Simulation summary

PBE+D3(BJ) run on ReSSe (space group P-3m1), 2D sheet, 1 monolayer finished: mean distance to the nearest neighbour = 2.444 Å, height between the outermost atoms = 3.459 Å, lattice constant a = 3.082 Å
PBE+D3(BJ) run on AgCl, (110) film, about 10 Å thick finished: ionization potential = 5.44 eV
r2SCAN+SOC run on AlY2Si2 (space group C2/m), Si-site As, 1/14 substitution (remark: doubtful: it includes the strain energy of another functional's geometry) finished: substitution energy = -0.87 eV
optB88-vdW run on α-quartz SiO2 (space group P3121) finished: calculated band gap = 5.65 eV [lab value: band gap = 9.0 eV (quartz, approximate)]
r2SCAN meta-GGA run on ReMnHg2O6 (space group Fm-3m) (remark: not the ground state) finished: net moment = 0.42 μB per atom
DFT (PBEsol) run on L12 Sn3La(111) (space group Pm-3m), 11.1 Å thick film finished: calculated band gap = 0.00 eV [lab value: bulk Sn3La (Pm-3m): band gap = 0 eV (a metal, no gap)]
HSE06@PBE run on 2H-GaP(11-20), 7.8 Å thick film finished: electron affinity = 3.54 eV [lab value: GaP (cubic, F-43m): electron affinity = 4 eV]
MACE-MPA-0 (machine-learned potential) run on Cd3BaO4 (space group Pm-3m) finished: bulk modulus = 109 GPa
DFT (PBE) run on Si5C3Ge2 (space group C2), neutral Si vacancy (site 2 of 3), 30-atom cell, chemical potentials of the pure elements (remark: doubtful: it includes the strain energy of another functional's geometry) finished: defect formation energy = 3.31 eV
DFT (PBEsol) run on AgLi3PCl(11-20) (space group R3m), 7.1 Å thick film finished: electron affinity = 2.65 eV
HSE06 hybrid DFT run on Sn2SiGeO8 (space group Immm) (remark: doubtful: it includes the strain energy of another functional's geometry) finished: energy of mixing from SnGeO4 and SnSiO4 in the Cmmm structure = 4.061 meV/atom
SevenNet-l3i5 (machine-learned potential) run on AlNaGe (space group P4/nmm) finished: volume = 21.6 Å³ per atom [lab value: volume = 21.46 Å³/atom (diffraction)]
AM05 run on Pd4SiGe3 (space group Pm) (remark: doubtful: it includes the strain energy of another functional's geometry) finished: energy of formation = -0.49 eV per atom
PET-OMat-S (machine-learned potential) run on AlMoNbC (space group P-6m2), neutral Nb vacancy, 32-atom cell, chemical potentials of the pure elements finished: defect formation energy = 3.11 eV
PET-OMAD-S (machine-learned potential) run on ZrHfSi2 (space group Pmn2_1) finished: volume = 17.0 Å³ per atom
DFT (PBE) run on Ge3Si (space group Cm), neutral Ge vacancy (site 8 of 9), 36-atom supercell finished: mean outward shift of the defect site's first shell of neighbours = -0.248 Å, largest shift of a host atom = 0.454 Å